Computed values

W3Nb2C2N3 in Pm, no. 6 by PET-OMat-S (machine-learned potential) -> lowest optical phonon at the zone centre (negative if imaginary) 156.3 cm⁻¹
intermetallic PtAgCu2 in P4/mmm, no. 123 by EAM (force field) (remark: doubtful: it relaxed to a cell whose proportions differ from the given one's by over 8%) -> volume 13.7 Å³/atom
K2PdCl4 (potassium palladium chloride) in P4/mmm, no. 123, under biaxial strain of +1.5% in the (001) plane, other dimensions fixed by r²SCAN (remark: without LO-TO splitting) -> top optical phonon 320 cm-1; vs experiment: unstrained K2PdCl4 (P4/mmm): highest zone-centre phonon 336 cm⁻¹ (vibrational spectroscopy)
TiTa2C3 in P-3m1 by rev-vdW-DF2 (remark: doubtful: it includes the strain energy of another functional's geometry) -> energy of formation -0.81 eV/atom
wurtzite AlN by PBEsol -> calculated smallest direct gap 4.210 eV; vs experiment: band gap 6.28 eV (wurtzite, 300 K)
WPO5 in Pnma, no. 62, +1% equibiaxial strain in (001) by PBEsol -> energy relative to the unstrained cell 1.670 meV/atom, mean in-plane stress, positive in tension 2.090 GPa
intermetallic SmPdGa3 in I-4m2, no. 119 by PBE -> net moment 1.17 μB/atom
Hg3BN3 in P4/mmm, no. 123 by PBEsol -> volume 14.1 Å³/atom
InScSe2Te in R3m, no. 160 by PBE+D3(BJ) -> energy of formation -0.94 eV/atom
Na2HCl in R-3m, no. 166, -0.5% equibiaxial strain in (10-10) by PBEsol -> energy relative to the unstrained cell 0.273 meV/atom, mean in-plane stress, positive in tension -0.228 GPa
intermetallic PtAl7 in Pmmm, no. 47 by r²SCAN -> density of states within about 0.2 eV of the Fermi level 0.310 states/eV per atom
Cs2FBr in R-3m by PBE -> density 3.973 g/cm³, mean distance to the nearest neighbour 3.273 Å, lattice constant a 4.703 Å, lattice constant c 23.88 Å, mean distance from the Br site to its 6 nearest neighbours 3.591 Å
ZrSi4GeN8 in I-4, no. 82, -1.6% equibiaxial strain in (001) by r²SCAN -> strain normal to the (001) plane 2.636 %
intermetallic Co2PdNi2 in R-3m, no. 166, 5 GPa by r²SCAN -> net moment 1.11 μB/atom
In2PAs in P-4m2, no. 115 by PBE -> lowest optical phonon at the zone centre (negative if imaginary) 58.19 cm⁻¹
Al4Hf3C6 (aluminum hafnium carbide) in R-3m, no. 166, -0.75% equibiaxial strain in (0001) by PET-OMat-S (machine-learned potential) -> energy relative to the unstrained cell 2.018 meV/atom, mean in-plane stress, positive in tension -3.639 GPa
TiS2 (titanium sulfide) in P6_3/mmc, no. 194, -1.5% axial strain in the [0001] direction by GFN1-xTB (tight binding) (remark: doubtful: it relaxed to a cell whose proportions differ from the given one's by over 8%) -> energy relative to the unstrained cell 1.122 meV/atom, uniaxial stress, positive in tension -1.452 GPa
NaHF2 in R-3m, no. 166, -2.4% axial strain in the [0001] direction by PBEsol -> lattice constant a 3.527 Å, lattice constant c 13.44 Å, density 2.133 g/cm³, mean distance to the nearest neighbour 1.434 Å, shortest distance from Na to its first shell of neighbours 2.314 Å, longest distance from Na to its first shell of neighbours 2.314 Å; vs experiment: unstrained NaHF2 (F5_1 type, R-3m): a = 3.5 Å; unstrained NaHF2 (R-3m): density 2.14 g/cm³
TiNbO4 (titanium niobium oxide) in I-4m2, no. 119 by MACE-MPA-0 (machine-learned potential) -> energy relative to the P-421m structure -19.79 meV/atom
Hg2SSe in P-4m2, +1% uniaxial strain along [001], other dimensions held by r²SCAN -> lowest optical phonon at the zone centre (negative if imaginary) 15.38 cm⁻¹
Ge2Si in I4/mmm, no. 139 by LDA (remark: doubtful: it includes the strain energy of another functional's geometry) -> energy of formation 0.40 eV/atom
rhombohedral Sb in R-3m, -1% biaxial strain in the (0001) plane by PBEsol -> volume 29.5 Å³/atom; vs experiment: unstrained Sb (R-3m): volume 30.20 Å³/atom (diffraction)
ZnCd5SSe5 in Cm, no. 8, +2.4% axial strain in the [010] direction by PBE -> hole mass (harmonic mean over directions) 0.213 m_e, energy relative to the unstrained cell 2.103 meV/atom, uniaxial stress, positive in tension 1.079 GPa
BAlN2 in P-4m2, no. 115 by PET-MAD-S 1.6 (machine-learned potential) -> elastic constant C44 218.9 GPa, Poisson's ratio (Hill average) 0.214, Vickers hardness (empirical estimate) 28.74 GPa, longitudinal speed of sound in a polycrystal 12.41 km/s, transverse speed of sound in a polycrystal 7.483 km/s, elastic Debye temperature 1230 K